| Crystal | Space group | Case | Functional | Remark | Result | measured |
|---|---|---|---|---|---|---|
| Si5GeP6 | - | 2D form | DFT-r2SCAN | - | mean distance to the nearest neighbour 2.269 Å; height between the outermost atoms 4.745 Å; lattice constant a 3.534 Å; lattice constant b 20.56 Å; mean distance from Ge to its 4 nearest neighbours 2.344 Å; mean distance from Si to its 4 nearest neighbours 2.292 Å | - |
| SnO2 (stannic oxide) | P-3m1 | 2D form, 3-layer slab | r2SCAN+D3(BJ) | - | electron affinity 6.05 eV | SnO2 (P42/mnm): electron affinity = 4.8 eV |
| Ti2SnO6 | C222 | - | DFT (LDA) | doubtful: it includes the strain energy of another functional's geometry | formation energy -2.61 eV per atom | - |
| ZnHgSTe | R3m | As substituting for Te, 25% As | mBJ | - | calculated widest gap near the Fermi level 0.664 eV; calculated gap between filled and empty levels 0.000 eV | - |
| ZnCdTi3O8 | R3m | - | RPBE | doubtful: it includes the strain energy of another functional's geometry | energy of mixing from Zn2Ti3O8 and Cd2Ti3O8 in the R-3m structure 12.86 meV/atom | - |
| Sr2HfTiO6 | I4/m | neutral V_Hf, supercell of 40 atoms | PBEsol+U | - | net spin moment of the cell 3.999 μB; largest spin moment on one atom 0.360 μB | - |
| Li2GeO3 (lithium metagermanate) | Cmc21 | (100) surface plane, 4.8 Å slab | PBE+D3(BJ) | - | electron affinity 2.05 eV | - |
| normal spinel magnesium orthostannate | Fd-3m | - | DFT-PBEsol | - | volume 11.3 Å³ per atom | - |
| Ir2P | Fm-3m | (111) surface, 12.9 Å film | rev-vdW-DF2 | doubtful: it includes the strain energy of another functional's geometry | surface energy 2.21 J/m² | - |
| In2Ga4P3Sb3 | Pmm2 | neutral V_Ga (next to 4 P), supercell of 24 atoms | DFT-r2SCAN | - | density of states within about 0.4 eV of the Fermi level 0.224 states/eV per atom | - |
| GeSb2S2Te2 | R3m | 2D form, layer count 1 | DFT (LDA) | doubtful | ionization energy 5.70 eV | - |
| GeCrTe3 | - | Al_Cr in a sheet, 16.7% Al doping | DFT-PBEsol | - | net spin moment of the cell 15 μB; largest spin moment on one atom 2.802 μB | - |
| TiMoN2 | P-6m2 | - | DFT-PBEsol | - | volume 9.7 Å³ per atom | - |
| eta-AuSn4 | Ccce | - | rev-vdW-DF2 | doubtful: it includes the strain energy of another functional's geometry | formation energy -0.06 eV per atom | AuSn4 (η, PtSn4 type, Aea2): formation enthalpy = -39.5 kJ/mol |
| Mn3Sn | P63/mmc | - | MACE-MPA-0 (machine-learned potential) | - | formation energy 0.09 eV per atom | - |
| LuNbSe4 | P-6m2 | Ti_Nb, -1% biaxial strain in the (0001) plane, 1/4 doping | PBE+D3(BJ) | - | density of states within about 0.4 eV of the Fermi level 0.743 states/eV per atom; spin polarisation near the Fermi level 0.47 %; largest spin moment on one atom 0.046 μB | - |
| MgZn2Te3 | Imm2 | (100) surface plane, 10.9 Å slab | DFT-PBEsol | - | ionization energy 5.37 eV | - |
| BC8 germanium | - | (110) surface plane, slab thickness 4.9 Å, H-passivated | DFT-PBEsol | - | electron affinity 3.44 eV | - |
| WTi5C6 | C2/m | - | DFT-r2SCAN | doubtful: it includes the strain energy of another functional's geometry | formation energy -0.90 eV per atom | - |
| KBiO3 (potassium bismuthate) | R-3c | - | PET-OMat-S (machine-learned potential) | - | volume 15.5 Å³ per atom | - |
| InGaSe2 | R3m | - | HSE06@PBE | doubtful: the step to a band edge, which was taken from another method's bands, may not hold here | calculated smallest direct gap 0.745 eV | - |
| HfGe2SiO8 | Cmmm | - | MACE-MPA-0 (machine-learned potential) | - | shear modulus (Hill average) 134.7 GPa; Young's modulus (Hill average) 336.4 GPa; Poisson's ratio (Hill average) 0.248 | - |
| InAlN2 | I-42d | (110) surface, 6.6 Å film | PET-OMAD-S (machine-learned potential) | - | surface energy 1.85 J/m² | - |
| SnGe | Pmma | - | DFT-PBEsol | - | lattice constant a 4.295 Å; lattice constant b 4.330 Å; lattice constant c 6.156 Å; density 5.552 g/cm³; mean distance to the nearest neighbour 2.590 Å; shortest distance between two atoms other than H 2.534 Å | - |
| WMoO6 | Pmc21 | 2D form, 2-layer slab | PBE0@PBE | doubtful | electron affinity 7.43 eV | - |
| HfTiO4 | Cm | Nb substituting for Ti (6-fold site), 16.7% Nb | DFT-PBEsol | - | net spin moment of the cell 1 μB; largest spin moment on one atom 0.266 μB | - |
| GaAl4P3As2 | Imm2 | (100) surface plane, 7.9 Å slab | MS2 | - | ionization energy 5.82 eV | - |
| LaCuOS (lanthanum copper oxysulfide) | P4/nmm | - | DFT-PBEsol | - | lattice constant a 3.936 Å; lattice constant c 8.381 Å | a = 3.999, c = 8.522 Å (polycrystal, X-ray diffraction) |
| SnGeBiSb3Se8 | - | sheet | DFT-PBEsol | - | mean distance to the nearest neighbour 2.765 Å; height between the outermost atoms 10.52 Å; lattice constant a 4.015 Å; lattice constant b 6.959 Å; mean distance from Bi to its 6 nearest neighbours 2.935 Å; mean distance from Sb to its 6 nearest neighbours 2.885 Å | - |
| Ga2NP | P3m1 | (11-20) surface plane, 7.0 Å slab | DFT-PBE | doubtful: it includes the strain energy of another functional's geometry | surface energy 0.33 J/m² | - |
| TiNb2TaC4 | P2/m | - | DFT-PBE | - | density of states within about 0.4 eV of the Fermi level 0.339 states/eV per atom | - |
| GeSiO4 | P21/c | (001) surface plane, 9.4 Å slab | revPBE+D3(BJ) | - | ionization energy 7.07 eV | - |